Calculated properties

With PET-MAD-S 1.6 (machine-learned potential), we obtain for ordered Sc0.5In0.5N (R-3m, no. 166) (remark: without LO-TO splitting) a highest Γ-point phonon frequency of 643 cm^-1.

Calculations on hexagonal GeSb2Te4 (R-3m) with DFT (LDA) yield a single-crystal elastic constant C33 of 52.11 GPa and a single-crystal elastic constant C44 of 35.39 GPa.

Calculations on AgAuS (Fddd) with DFT-PBEsol yield an a-axis lattice constant of 9.553 angstrom, a b of 9.985 angstrom, a lattice constant c of 10.14 angstrom, a density ρ of 9.255 g cm⁻³, a mean nearest-neighbor separation of 2.412 angstrom and a minimum first-shell distance around S of 2.307 angstrom. When AgAuS (petrovskaite) is measured, the density is 9.44 g/cm³ (X-ray density).

Calculations on ScAlO3 (R3m, no. 160) (-1% uniaxial deformation along [11-20]) with PET-MAD-S 1.6 (machine-learned potential) yield an atomic volume of 10.3 Å3/atom. In the lab, unstrained ScAlO3 (Pnma) shows a volume of 9.30 Å³/atom (diffraction).

Calculations on Sn4S2TeSe (Pm, no. 6) (+1.2% (001) biaxial strain) with mBJ yield a hole effective mass (harmonic mean over directions) of 0.485 m₀.

Calculations on Na2O (Pn-3m, no. 224) with HSEsol yield a calculated band-gap energy of 1.80 eV.

With r2SCAN+rVV10, we obtain for Y2CoAl8 (P4/mmm, no. 123) (keeping the Y2CoGa8 lattice) a calculated band-gap energy of 0.00 eV.

Calculations on BaSrZrSnO6 (F-43m, no. 216) (+1.2% (001) biaxial strain) with DFT-PBEsol yield an atomic volume of 14.3 Å3/atom.

Calculations on Hg5S3Se2 (R3m) with Stillinger-Weber (force field) yield a single-crystal elastic constant C44 of 19.67 GPa.

With revPBE, we obtain for hexagonal HfRuP an atomic volume of 15.2 Å3/atom.

Calculations on ordered Zr0.4Ti0.6N (I4/mmm, no. 139) (+0.75% (001) biaxial strain) with PET-MAD-S 1.6 (machine-learned potential) yield an atomic volume of 10.9 Å3/atom.

Calculations on tetragonal BiOBr (P4/nmm, no. 129) with PBE+D3(BJ) yield a low-frequency dielectric constant of 40.1.

Calculations on a sheet of Hf3ZrSe4Te4 (+1.5% biaxial strain in its plane) with DFT-PBE (remark: doubtful: the gap is so narrow that the bands may be crossed or inverted) yield a calculated direct gap Eg,dir of 0.025 eV.

With DFT-r2SCAN, we obtain for RbAsTe2 (P4/mbm, no. 127) a density of states N(E) averaged over approximately EF ± 0.2 eV of 0.640 states/eV per atom.

With PET-MAD-S 1.6 (machine-learned potential), we obtain for LiPdGa2 (Fm-3m, no. 225) (P = 5 GPa) a compression modulus of 102 GPa.

With DFT-PBEsol, we obtain for Co3Pd (Imm2, no. 44) (-1.2% (010) biaxial strain) an a-axis lattice constant of 2.534 angstrom, a b of 8.258 angstrom, a lattice constant c of 4.347 angstrom, a density ρ of 10.34 g cm⁻³, a mean nearest-neighbor separation of 2.478 angstrom and a minimum first-shell distance around Pd of 2.496 angstrom.